DFT results

When SnO2 (Pbcn) is measured, the band gap is 3.74 eV (film, optical transmission). According to HSE, Mn substituting for Sn in α-PbO2-type SnO2 (Pbcn) (25% Mn) has a theoretical largest spacing between adjacent energy levels near the Fermi level of 3.244 eV, a theoretical electronic gap between occupied and empty levels of 3.244 eV, a total spin magnetic moment of the cell of 3 Bohr magnetons and a maximum local spin moment of 2.776 Bohr magnetons.

At the GGA-PBEsol level, a (11-20) slab of CaAuSb (#186) (slab thickness = 7.0 Å) shows an ionization energy of 4.08 eV.

According to HSE, YCuOSe (#129) has a direction-averaged hole mass mh (harmonic mean) of 0.568 m₀.

At the DFT-LDA level, Sr2LaRh (R3m) shows an average DOS within approximately ±0.2 eV of the Fermi level of 0.719 states/eV per atom and a mean Fermi speed of 2.517 10⁵ m/s.

At the rev-vdW-DF2 level, a slab cut parallel to the (110) plane of Ba2Pt3 (≈7 Å thick, Pt → Ag substitution at the outermost Pt sites) shows a work function Φ of 3.09 eV.

According to HSE, a Ti-on-vanadium substitution in VW2B2 (#127) (site fraction 1/6) has an average DOS within approximately ±0.4 eV of the Fermi level of 0.318 states/eV per atom.

At the v2-sregTM level, a sheet of SbGaSe2Te (Pm) (1 layer) shows a theoretical bandgap energy of 0.78 eV.

According to WC+SOC, a slab cut parallel to the (100) plane of Ti3GaAl2 (~8 Å thick ({112} of the parent tetragonal lattice)) has a work function Φ of 3.98 eV.